Computed values

cubic perovskite SrTiO$_3$, +0.8% uniaxial strain along [110] by DFT-PBEsol => volume 12 Å^3/atom; vs expt.: unstrained SrTiO3 (Pm-3m): volume = 11.91 Å³/atom (diffraction)
KCu$_3$VS$_4$ (space group P-43m, no. 215) by HSEsol => magnetic moment 0.1 Bohr magnetons per atom
cinnabar HgTe (space group P3$_1$21, no. 152), on the lattice of CdTe by DFT (LDA) => lowest optical phonon frequency at Γ (imaginary shown as negative) 21.10 cm^-1
HfPtSe$_4$, 2D sheet by SCAN => electron affinity (EA) 4.9 eV
AgNiO2 (space group P63/mmc) by DFT-PBE => magnetic moment 0.2 Bohr magnetons per atom
Ta$_2$Al (space group P4$_2$/mnm, no. 136), on the lattice of V2Al by DFT-PBE => N(E) within ~0.4 eV of E$_F$ 0.548 states/eV per atom
Ge$_3$N$_4$ (space group P31c, no. 159), +2.4% uniaxial strain along [0001] by DFT-PBEsol => energy difference ΔE with respect to the unstrained lattice 5.722 meV atom⁻¹, uniaxial stress σ (positive in tension) 6.228 GPa
HfNi$_2$Si$_2$ (space group I4/mmm, no. 139), -2% uniaxial strain along [001] by MACE-MPA-0 (machine-learned potential) => volume 14 Å^3/atom
NiPt (space group Pm-3m, no. 221), at 1.5 GPa by MEAM (force field) => volume 13 Å^3/atom
Cs$_2$Pb$_2$Cl$_3$Br$_3$ (space group P-4m2, no. 115) by DFT-PBE => orientationally averaged effective hole mass (harmonic average) 0.193 m_e
CoNiCu (space group I4mm), +2% biaxial strain in the (100) plane by EAM (force field) => volume 12 Å^3/atom
SrRuO$_3$ (space group I4/mcm, no. 140) by RPBE => magnetic moment 0.4 Bohr magnetons per atom; vs expt.: SrRuO3 (orthorhombic distorted perovskite (GdFeO3 type), Pnma): saturation moment per atom = 0.28 μB (high-field magnetization)
VS$_2$, 2D sheet by DFT (LDA) => E$_{vac}$ − E$_F$ 5.7 eV
Pb$_2$ZrRuO$_6$ (space group P4/mmm, no. 123) by SevenNet-0 (machine-learned potential) (remark: without LO-TO splitting) => maximum zone-center phonon frequency (no LO-TO splitting) 636 cm^-1
Pb3Sn3STe5 (space group Pmmm), +1.5% uniaxial strain along [001], other dimensions held by DFT-r2SCAN => computed E$_g$ 0.0 eV
NaLaHf$_2$Se$_6$ (space group Amm2, no. 38) by DFT-PBE => volume 29 Å^3/atom
rock-salt BaSe (space group Fm-3m, no. 225) by DFT (LDA) => G$_H$ 25.13 GPa, E$_{VRH}$ 63.62 GPa, elastic stiffness coefficient c$_{11}$ 107.5 GPa, elastic stiffness coefficient c$_{12}$ 14.19 GPa, elastic stiffness coefficient c$_{44}$ 16.17 GPa
AgIn (space group P-3m1, no. 164) by DFT-r2SCAN => volume 21 Å^3/atom
ZrTi$_2$N$_3$ (space group P-3m1, no. 164), on the lattice of ZrV2N3 by DFT-r2SCAN => N(E) within ~0.2 eV of E$_F$ 0.323 states/eV per atom
GeSb$_2$S$_4$ (space group R-3m, no. 166) by optB86b-vdW => N(E) within ~0.2 eV of E$_F$ 0.407 states/eV per atom
NaRuO$_2$ (space group R-3m, no. 166), -1.5% uniaxial strain along [0001] by DFT-PBE => volume 11 Å^3/atom; vs expt.: unstrained NaRuO2 (R-3m): volume = 10.84 Å³/atom (diffraction)
Bi$_2$FeAlO$_6$ (space group R3, no. 146), +2.4% uniaxial strain along [1-100], other dimensions held by DFT-PBE (remark: not the ground state) => average nearest-neighbor distance 2.008 Å, min. Bi–1NN distance 2.262 Å, longest Bi–X distance (X = first-shell neighbor) 2.595 Å
SrPbY$_4$O$_8$ (space group Amm2, no. 38) by DFT-HSE06 => computed minimum direct band gap 4.335 eV
Mn$_2$Co$_2$N (space group P4/mmm, no. 123), +2% biaxial strain in the (110) plane, other dimensions held by DFT-r2SCAN => N(E) within ~0.2 eV of E$_F$ 0.567 states/eV per atom, degree of spin polarisation around E$_F$ -26.20 %, highest spin magnetic moment among all atomic sites 3.217 μ_B